DFT results

CoWP in Pnma, (001) surface, 13.5 Å film; PBEsol; workfunction: 4.44 eV
Cu₂ZnPbS₄(100) in I4̄, No. 82, film thickness 11.1 Å; PBE; workfunction: 4.97 eV
ordered LaCI₀.₅Br₀.₅, 2D sheet; r²SCAN+D4; workfunction: 4.62 eV
VCoSi(100) in Pnma, No. 62, film thickness 5.9 Å; PBEsol; workfunction: 4.87 eV
TiGa3 in Pm-3m, (111) surface, 9.1 Å film; WC; workfunction: 4.33 eV
ScYN₂(110) in P4/mmm, No. 123, film thickness 14.1 Å; PBE; workfunction: 3.16 eV
trigonal BaSi2 in P-3m1, (11-20) surface, 12.2 Å film; PBE; workfunction: 2.99 eV
ordered W₀.₅Mo₀.₅O₃ in Amm2, No. 38, 2D sheet, 1 monolayer; LDA (remark: doubtful); workfunction: 8.84 eV
La₂Ni₂In(100) in P4/mbm, No. 127, film thickness 11.3 Å; PBEsol; workfunction: 2.72 eV
TiVSi₄(010) in Amm2, No. 38, film thickness 7.0 Å; r2SCAN; workfunction: 4.57 eV
WSiC2 in R3m, (11-20) surface, 9.3 Å film; WC; workfunction: 4.69 eV
BiSb (bismuth antimonide) in R3m, No. 160, (112̄0) slab, film thickness 4.4 Å; WC (remark: doubtful); workfunction: 4.35 eV
TiNbO₄(010) in Cmmm, No. 65, film thickness 13.6 Å; WC; workfunction: 4.49 eV
TiW2 in Fmmm, (100) surface, 6.3 Å film; PBEsol; workfunction: 3.92 eV
Ge4S4TeSe3, sheet; LDA (remark: doubtful); workfunction: 5.26 eV
IrSn2 in Fm-3m, (111) surface, 11.0 Å film; r2SCAN; workfunction: 4.58 eV
CoCuAl(110) in F4̄3m, No. 216, film thickness 3.9 Å; PBEsol; workfunction: 4.41 eV
Ni₃Sn₄(001) in C2/m, No. 12, film thickness 9.9 Å; LDA; workfunction: 4.57 eV
TaMoN(100) in P4/nmm, No. 129, film thickness 7.7 Å; PBE; workfunction: 3.95 eV
fluorite-type CoSi2 in Fm-3m, (111) surface, 15.4 Å film; PBEsol; workfunction: 5.14 eV; vs measured: CoSi2 (Fm-3m): work function = 4.4 eV
3R-niobium diselenide, 2D sheet, 4L; PBE+D3(BJ); workfunction: 5.58 eV; vs measured: NbSe2 (P63/mmc): work function = 5.9 eV
HfSeTe in P3m1, No. 156, 2D sheet, 3L; PBE+D3(BJ) (remark: doubtful); workfunction: 4.74 eV
O3-type sodium chromium disulfide(112̄0), film thickness 5.3 Å; PBE; workfunction: 3.57 eV
LaCo₂Ge(112̄0) in R3̄m, No. 166, film thickness 8.1 Å; PBE; workfunction: 3.47 eV
body-centered tetragonal tin(110) in I4/mmm, No. 139, film thickness 10.0 Å; LDA; workfunction: 4.38 eV; vs measured: Sn (β, I41/amd): work function = 4.39 eV (photoelectric threshold)
AuSn, (101̄0) thin film, ≈12-Å-thick layer; optB88-vdW; workfunction: 4.49 eV
Na2CdSi in F-43m, (110) surface, 4.9 Å film; PBEsol; workfunction: 2.53 eV
LuNi₂B₂C (lutetium nickel borocarbide) in I4/mmm, No. 139, (100) slab, film thickness 5.1 Å; AM05; workfunction: 3.90 eV
LiMg₇(112̄0) in P6̄m2, No. 187, film thickness 6.3 Å; PBEsol; workfunction: 3.35 eV
HfTi3N2 in Amm2, (010) surface, 7.0 Å film; PBE; workfunction: 3.57 eV
HfZr₅N₆(100) in C2/m, No. 12, film thickness 6.9 Å; r2SCAN; workfunction: 1.98 eV
TaMoO₄ in Pm, No. 6, 2D sheet, 1 monolayer; rev-vdW-DF2; workfunction: 7.53 eV